formula & space group & case & functional & result & measured \\
\hline
C10H9BrClNO2 & P21 & at 8 GPa & HSE06+D3 & lattice constant a 5.429 Å; lattice constant b 6.973 Å; lattice constant c 10.71 Å; density 2.391 g/cm³; mean distance to the nearest neighbour 1.186 Å; shortest distance from C to its first shell of neighbours 1.076 Å & C10H9BrClNO2 (P21): a = 5.928, b = 7.668, c = 11.353 Å (single crystal, 110 K, single-crystal X-ray diffraction, on the paper's own axes) \\
Ca3Mg2Cu2As4 & P-3m1 & - & r²SCAN & lattice constant a 4.237 Å; lattice constant c 15.09 Å; density 4.216 g/cm³; mean distance to the nearest neighbour 2.670 Å & - \\
wurtzite ZnS & P63mc & - & r²SCAN & lattice constant a 3.805 Å; lattice constant c 6.245 Å; density 4.134 g/cm³; mean distance to the nearest neighbour 2.333 Å; shortest distance from Zn to another atom 2.333 Å & a = 3.823, c = 6.256 Å (2H wurtzite, pure end member of linear composition fit), density = 4.09 g/cm³ (wurtzite 2H, X-ray density) \\
ScBiRu2O6 & C2/m & - & r²SCAN & lattice constant a 5.049 Å; lattice constant b 6.178 Å; lattice constant c 7.630 Å; density 7.785 g/cm³; mean distance to the nearest neighbour 2.055 Å; β of the conventional cell 98.25 ° & - \\
Au2N4TeSe & P1 & - & r²SCAN+D3(BJ) & lattice constant a 3.792 Å; lattice constant c 8.088 Å; density 5.671 g/cm³; mean distance to the nearest neighbour 1.794 Å & - \\
Mn2SiGe & P21 & - & PBEsol & lattice constant a 4.555 Å; lattice constant b 4.554 Å; lattice constant c 4.558 Å; density 7.397 g/cm³; mean distance to the nearest neighbour 2.304 Å; β of the conventional cell 90.69 ° & - \\
In5GaN5As & Cm & +1% biaxial strain in the (001) plane & r²SCAN & lattice constant a 13.61 Å; lattice constant b 3.614 Å; lattice constant c 8.480 Å; density 6.524 g/cm³; mean distance to the nearest neighbour 2.164 Å; shortest distance from Ga to its first shell of neighbours 2.024 Å & - \\
AmO2 & I41/amd & - & PBEsol & lattice constant a 4.250 Å; lattice constant c 11.01 Å; density 9.187 g/cm³; mean distance to the nearest neighbour 2.189 Å & AmO2 (Fm-3m): density = 11.68 g/cm³ \\
AlGa4NP4 & R3m & -4.5% biaxial strain in the (0001) plane & HSE06 & lattice constant a 3.554 Å; lattice constant c 46.83 Å; density 4.317 g/cm³; mean distance to the nearest neighbour 2.186 Å; shortest distance from P to its first shell of neighbours 2.258 Å; longest distance from P to its first shell of neighbours 2.350 Å & - \\
BeP2 & P21/c & - & HSE06 & lattice constant a 8.174 Å; lattice constant b 6.856 Å; lattice constant c 7.049 Å; density 2.444 g/cm³; mean distance to the nearest neighbour 2.142 Å; β of the conventional cell 102.4 ° & BeP2 (phase not stated): density = 2.49 g/cm³ \\
bcc Mo & - & (111)-plane biaxial strain: -0.75% & r²SCAN & lattice constant a 3.145 Å; density 10.24 g/cm³; mean distance to the nearest neighbour 2.715 Å; shortest distance from Mo to its first shell of neighbours 2.715 Å; longest distance from Mo to its first shell of neighbours 2.751 Å; strain normal to the (111) plane 0.720 % & unstrained Mo (Im-3m): density = 10.1 g/cm³ (293 K); unstrained Mo (bcc, Im-3m): a = 3.147 Å (high-purity compact metal) \\
GeSi3C3 & R3m & at 2.5 GPa & r²SCAN & lattice constant a 3.006 Å; lattice constant c 64.36 Å; density 3.815 g/cm³; mean distance to the nearest neighbour 1.914 Å; shortest distance from Ge to its first shell of neighbours 1.909 Å; longest distance from Ge to its first shell of neighbours 3.006 Å & - \\
Nb8Ta3AlMo4 & Pm-3m & - & r²SCAN & lattice constant a 6.509 Å; density 10.22 g/cm³; mean distance to the nearest neighbour 2.814 Å & - \\
CrB-type ScSi & Cmcm & at 2 GPa & r²SCAN & lattice constant a 3.975 Å; lattice constant b 9.846 Å; lattice constant c 3.641 Å; density 3.405 g/cm³; mean distance to the nearest neighbour 2.586 Å; shortest distance from Sc to its first shell of neighbours 2.756 Å & ScSi (Cmcm): a = 3.988, b = 9.882, c = 3.659 Å (powder, experimental cell quoted from ICSD 42946, on the paper's own axes); ScSi (Cmcm) at ambient pressure: density = 3.363 g/cm³ (X-ray) \\
Ga4S4SeTe & C2/m & - & PBEsol & lattice constant a 10.19 Å; lattice constant b 4.230 Å; lattice constant c 10.20 Å; density 5.326 g/cm³; mean distance to the nearest neighbour 2.553 Å; β of the conventional cell 119.5 ° & - \\
Ge6Se5Te & C2/m & at 1 GPa & r²SCAN & lattice constant a 17.50 Å; lattice constant b 3.964 Å; lattice constant c 8.190 Å; density 5.743 g/cm³; mean distance to the nearest neighbour 2.682 Å; shortest distance from Te to its first shell of neighbours 2.910 Å & - \\
Lu5Se4S & I4/mmm & (001)-plane biaxial strain: -1% & r²SCAN & lattice constant a 3.855 Å; lattice constant c 28.76 Å; density 9.499 g/cm³; mean distance to the nearest neighbour 2.705 Å; shortest distance from Lu to its first shell of neighbours 2.564 Å; longest distance from Lu to its first shell of neighbours 3.126 Å & - \\
PbCdSe2 & P3m1 & - & r²SCAN & lattice constant a 4.385 Å; lattice constant c 24.17 Å; density 5.912 g/cm³; mean distance to the nearest neighbour 2.760 Å & - \\
Magnéli phase V8O15 & - & +1.5% [010] uniaxial strain & r²SCAN & lattice constant a 5.403 Å; lattice constant b 7.096 Å; lattice constant c 13.09 Å; density 4.690 g/cm³; mean distance to the nearest neighbour 1.857 Å; shortest distance from V to its first shell of neighbours 1.729 Å & V8O15 (P-1): a = 5.431, b = 7.015, c = 13.147 Å (single crystal, single-crystal X-ray diffraction, on the paper's own axes) \\
PdO2F5 & P1 & at 1.5 GPa & r²SCAN+D3(BJ) & lattice constant a 3.963 Å; lattice constant c 6.118 Å; density 4.114 g/cm³; mean distance to the nearest neighbour 1.729 Å; change in volume -3.756 % & - \\
Mn2C & Pnnm & -0.8% [010] uniaxial strain & PBEsol & lattice constant a 4.353 Å; lattice constant b 4.575 Å; lattice constant c 2.801 Å; density 7.255 g/cm³; mean distance to the nearest neighbour 1.913 Å; shortest distance from C to its first shell of neighbours 1.913 Å & - \\
TeSe & P1 & -1% uniaxial strain along [100] & HSE06+D3 & lattice constant a 4.391 Å; lattice constant b 4.523 Å; lattice constant c 10.72 Å; density 5.471 g/cm³; mean distance to the nearest neighbour 2.510 Å; shortest distance from Se to its first shell of neighbours 2.376 Å & - \\
C6H4ClNO & P21 & (100)-plane biaxial strain: -2% & r²SCAN+D3(BJ) & lattice constant a 7.355 Å; lattice constant b 3.662 Å; lattice constant c 11.18 Å; density 1.613 g/cm³; mean distance to the nearest neighbour 1.200 Å; shortest distance from N to its first shell of neighbours 1.220 Å & - \\
C2H8CdI2N4S2 & P21/c & - & HSE06+D3 & lattice constant a 10.55 Å; lattice constant b 7.593 Å; lattice constant c 15.19 Å; density 2.829 g/cm³; mean distance to the nearest neighbour 1.385 Å; β of the conventional cell 91.17 ° & a = 10.481, b = 7.64, c = 15.133 Å (single crystal, 293 K, single-crystal X-ray diffraction, on the paper's own axes) \\